Computed values

Measurements on HgTe (F-43m) at ambient pressure find a volume of 33.50 Å³/atom (diffraction). At the PW91 level, cinnabar HgTe (at 4 GPa) shows a mean atomic volume of 27 A^3/atom.
In the lab, unstrained In6Se7 (P21) shows a volume of 25.55 Å³/atom (diffraction). According to PET-MAD-S 1.6 (machine-learned potential), In6Se7 (P21/m, #11) (-2.25% biaxial strain in the (100) plane) has a mean atomic volume of 26 A^3/atom.
According to SevenNet-l3i5 (machine-learned potential), Mg2GeSiN4 (Pc) (-1.5% uniaxial strain along [001]) has a strain energy Es of 1.723 meV per atom and an applied uniaxial stress (σ > 0 for tension) of -3.181 GPa.
According to GGA-PBEsol, a nanosheet of Zr2Sn2SSe7 has a work function φ of 5.9 eV.
According to r2SCAN meta-GGA, TiTaAlC (P-3m1) (+3% biaxial strain in the (0001) plane) has a density of electronic states g(E) within roughly 0.2 eV on either side of the Fermi level of 0.293 states/eV per atom.
At the r2SCAN+D3(BJ) level, Al2AsSb (P3m1, #156) shows a CBM effective mass of 0.17 m₀.
According to MACE-MPA-0 (machine-learned potential), GeSb2S4 (I-4m2, #119) has a mean atomic volume of 23 A^3/atom.
According to PBE0@PBE, ZrSi3O8 (Fmm2) has a calculated lowest direct bandgap of 7.306 eV.
According to GFN1-xTB (tight binding), Ge9Si (I-4m2) (+2.4% shear strain between [001] and [100]) (remark: without LO-TO splitting) has an ω_max(Γ) of 315 cm^-1.
At the r2SCAN meta-GGA level, CaWO3 (Pm-3m, #221) (at 6 GPa) shows a mean atomic volume of 12 A^3/atom.
At the GGA-PBEsol level, TiSnSe4 (Imma, #74) shows a mean atomic volume of 24 A^3/atom.
At the WC level, Fe3CoMnNi (P4mm, #99) (remark: doubtful) shows a magnetic moment of 0.9 Bohr magnetons per atom.
When Si3N4 (P63/m) is measured, the volume is 10.39 Å³/atom (150 K, diffraction). According to GGA-PBEsol, beta-Si3N4 (started as P63/m) has a mean atomic volume of 10 A^3/atom.
According to GGA-PBEsol, NbCo (Pm-3m, #221) (-0.5% uniaxial strain along [111]) has a mean atomic volume of 14 A^3/atom.
According to GGA-PBEsol, Sr3AsSb (Pm-3m, #221) (at 0.5 GPa) has a mean atomic volume of 38 A^3/atom.
According to GGA-PBE, CaGa2C2 (P2/m) has a calculated bandgap of 0.0 eV.
At the revPBE level, Pd3Cd3Sb2 (Pm, #6) (+3% biaxial strain in the (010) plane) shows a density of states at the Fermi level of 0.425 states/eV per atom.
At the PET-OMat-S (machine-learned potential) level, Ru3CoNi8 (Pmmm, #47) shows a modulus of rigidity (Hill average) of 86.59 GPa and an aggregate Young's modulus Y (VRH) of 226.8 GPa.
According to GGA-PBE, MoGeSi (Cmcm, #63) (+2% biaxial strain in the (010) plane, other dimensions held) has an avg. NN distance rNN of 2.651 Å, a shortest Mo–neighbor distance in the first coordination shell of 2.686 Å and a maximum distance from Mo to its first-shell neighbors of 2.754 Å.
According to MACE-MPA-0 (machine-learned potential), KLaNb2O6 (P4/mmm, #123) has a modulus of rigidity (Hill average) of 65.31 GPa, an aggregate Young's modulus Y (VRH) of 174.4 GPa, an elastic constant C11 of 311.3 GPa, an elastic constant C12 of 99.53 GPa, an elastic constant C13 of 106.6 GPa and an elastic constant C33 of 338.1 GPa.
According to GGA-PBE, InGaAsSb (Pm, #6) has a mean atomic volume of 30 A^3/atom.
According to SevenNet-l3i5 (machine-learned potential), Ta3VO10 (Pm, #6) (+1.6% biaxial strain in the (001) plane, other dimensions held) has a strain energy Es of 7.232 meV per atom and a mean in-plane stress (negative in compression) of 4.929 GPa.
At the HSEsol level, a nanosheet of SnSSe (remark: doubtful) shows an electron affinity (EA) of 5.4 eV.
At the GGA-PBE level, Be15Nb6Mn8 (Fm-3m, #225) shows a largest atomic spin magnetic moment of 1.830 μ_B.